DFT results

## CaIn$_{2}$Ir$_{4}$Sn$_{4}$ [I$\bar{4}$2m], (001) face, 14.5 Å film
r2SCAN+SOC results
electronic DOS in a window of about ±0.2 eV centered on the Fermi energy: 0.434 states/eV per atom

## CoFeNi [Pnma]
HISS results
electronic DOS in a window of about ±0.4 eV centered on the Fermi energy: 0.252 states/eV per atom
spin polarisation in the vicinity of the Fermi level: -14.08 %
highest spin magnetic moment among all atomic sites: 3.193 μB

## Pt$_{3}$RuY$_{4}$ [P4/mmm], (110) face, 12.1 Å film
r2SCAN+SOC results
electronic DOS in a window of about ±0.2 eV centered on the Fermi energy: 0.590 states/eV per atom

## LiSe$_{2}$TlZn [P3m1], arsenic-for-selenium substitution (next to 1 Li and 3 Zn), 1 in 12
DFT (r2SCAN) results
remark: doubtful: the cells may be in different spin or electronic states, so their differences needn't come from the stated change
computed largest energy gap near the Fermi level: 0.969 eV

## CaF$_{8}$HfLi$_{2}$ [I$\bar{4}$], selenium-for-fluorine substitution (next to 1 Hf and 1 Li), 1 in 32
DFT (r2SCAN) results
total spin moment m$_{s}$ of the cell: 1 μB
highest spin magnetic moment among all atomic sites: 0.539 μB

## Ir$_{3}$V [P6$_{3}$/mmc]
DFT (r2SCAN) results
average volume per atom: 14 Å³ per atom
experimental value: Ir3V (Pm-3m): volume 13.83 Å³/atom (diffraction)

## Ba2Sc2O5 [P4/mmm], Sr substituting for Sc, 1 in 8
GAM results
total spin moment m$_{s}$ of the cell: 1 μB
highest spin magnetic moment among all atomic sites: 0.179 μB

## Co$_{2}$NbSn [Pmma], neutral vacancy on the tin sublattice (14-fold site), 32-atom cell, from the pure elements
DFT (r2SCAN) results
remark: doubtful
E$_{f}$: 2.1 eV